PET-MAD-S 1.6 (machine-learned potential) predicts that Al$_2$GaN$_3$ (space group I4/mmm, no. 139) (under 20 GPa pressure) (remark: without LO-TO splitting) has a highest optical phonon frequency at Γ of 770 1/cm.
DFT (r2SCAN) gives YFrTe$_2$ (space group P6$_3$/mmc, no. 194) (remark: without LO-TO splitting) a highest optical phonon frequency at Γ of 188 1/cm.
DFT-PBEsol predicts that Fe$_5$S$_4$ (space group I4/m, no. 87) (remark: without LO-TO splitting) has a highest optical phonon frequency at Γ of 462 1/cm.
DFT-PBEsol gives CuLa$_3$Ge$_3$ (space group Imm2, no. 44) ((001) in-plane biaxial strain of -2%) (remark: without LO-TO splitting) a highest optical phonon frequency at Γ of 250 1/cm.
DFT-PBEsol gives PbHgCs$_2$Se$_4$ (space group I-4, no. 82) (remark: without LO-TO splitting) a highest optical phonon frequency at Γ of 191 1/cm.
PET-OMat-S+D3(BJ) (machine-learned potential) gives CdCsP (space group P4/nmm, no. 129) (remark: without LO-TO splitting) a highest optical phonon frequency at Γ of 241 1/cm.
AM05 gives merenskyite (palladium ditelluride) (uniaxial [0001] strain of -2.25%, laterally clamped) (remark: without LO-TO splitting) a highest optical phonon frequency at Γ of 183 1/cm.
MACE-MPA-0 (machine-learned potential) predicts that Ni$_8$N (space group Fm-3m, no. 225) (remark: without LO-TO splitting) has a highest optical phonon frequency at Γ of 574 1/cm.
hybrid DFT (HSE06) predicts that Bi2O2Se (space group I4/mmm) (remark: without LO-TO splitting) has a highest optical phonon frequency at Γ of 438 1/cm.
DFT-PBEsol predicts that PtRu$_3$Gd$_2$ (space group R-3m, no. 166) (remark: without LO-TO splitting) has a highest optical phonon frequency at Γ of 256 1/cm.
SevenNet-l3i5 (machine-learned potential) gives Ba2AgO4 (space group I4/mmm) (remark: without LO-TO splitting) a highest optical phonon frequency at Γ of 483 1/cm.
SevenNet-l3i5 (machine-learned potential) predicts that BaNb2O6 (space group C2/m) (remark: without LO-TO splitting) has a highest optical phonon frequency at Γ of 820 1/cm.
PET-MAD-S 1.6 (machine-learned potential) gives rock-salt gallium monotelluride ((001) in-plane biaxial strain of +0.75%) (remark: without LO-TO splitting) a highest optical phonon frequency at Γ of 84 1/cm. Measurements on unstrained GaTe (C2/m) find a highest zone-centre phonon of 284 cm⁻¹ (Raman scattering).
DFT-PBEsol gives BaHOI (space group P6$_3$mc, no. 186) (remark: without LO-TO splitting) a highest optical phonon frequency at Γ of 3580 1/cm.
DFT (r2SCAN) gives Mg4SSe3 (space group Pm-3m) (-1.6% uniaxial strain along [110]) (remark: without LO-TO splitting) a highest optical phonon frequency at Γ of 249 1/cm.
rVV10 gives Hf$_3$SSe$_5$ (space group P3m1, no. 156) (remark: without LO-TO splitting) a highest optical phonon frequency at Γ of 289 1/cm.